Crystal  Space group  Case  Method  Bulk elastic modulus [GPa]  lab value
Ga2YN3 (gallium yttrium nitride)  I-4m2, tetragonal  -  DFT-PBEsol  153  -
brucite MgH2O2  P-3m1  +3% biaxial strain in the (0001) plane  PBE+D3(BJ)  47  unstrained MgH2O2 (P-3m1): bulk modulus = 42 GPa (quasi-hydrostatic compression)
rock-salt NaF  -  at 1.5 GPa  DFT-PBEsol  57  NaF (NaCl structure, Fm-3m) at ambient pressure: bulk modulus = 48.53 GPa (298 K, from single-crystal elastic constants)
InAlN2  R3m  -1% biaxial strain in the (0001) plane  DFT-PBEsol  172  -
Heusler MgNi2Sn  -  -  PET-OMAD-S (machine-learned potential)  120  -
NaLiNb2O6 (sodium lithium niobium oxide)  R3, rhombohedral  -  DFT-PBEsol  84  -
HfTi3C4 (hafnium titanium carbide)  Pm-3m, cubic  -  PET-OMAD-S (machine-learned potential)  220  -
CsNa3F4 (cesium sodium fluoride)  Pm-3m, cubic  -  DFT-PBEsol  35  -
YGa2 intermetallic  P6/mmm, hexagonal  -  DFT-PBEsol  81  -
In2PAs  R-3m  -  GFN1-xTB (tight binding)  96  -
Li2O (lithium oxide)  Fm-3m, cubic  at 10 GPa  DFT (LDA)  132  Li2O (anti-fluorite, Fm-3m) at ambient pressure: bulk modulus = 90 GPa
antifluorite Rb2Se  Fm-3m  -  DFT-r2SCAN  15  -
Sr2SeS  P4/mmm, tetragonal  -  PET-OMAD-S (machine-learned potential)  49  -
Al2AsP  P-4m2, tetragonal  -  DFT-PBEsol  79  -
wurtzite AlN  P63mc  at 10 GPa  PET-OMAD-S (machine-learned potential)  239  AlN (wurtzite, P63mc) at ambient pressure: bulk modulus = 210 GPa (derived from measured elastic constants)
LaNi2P2 (lanthanum nickel phosphide)  I4/mmm, tetragonal  -  PET-OMAD-S (machine-learned potential)  120  -
Hf4CN3  Pm-3m, cubic  -  DFT-PBEsol  283  -
TaWN (tantalum tungsten nitride)  P4/nmm, tetragonal  -  DFT-PBEsol  345  -
LiGa intermetallic  Fd-3m, cubic  -  DFT-PBEsol  48  -
cubic BAs  F-43m  +2.4% uniaxial strain along [001]  DFT-PBEsol  132  unstrained BAs (cubic, F-43m): bulk modulus = 148 GPa
NaCl-type AgCl  -  -  DFT-PBEsol  57  bulk modulus = 42 GPa (300 K, isothermal, from elastic constants)
ScCd  Pm-3m  on the lattice of AgCd  DFT (LDA)  160  -
luzonite-type InGa3P4  P-43m, cubic  -  DFT-PBEsol  79  -
TiRhAl2  P-6m2  -  DFT-r2SCAN  139  -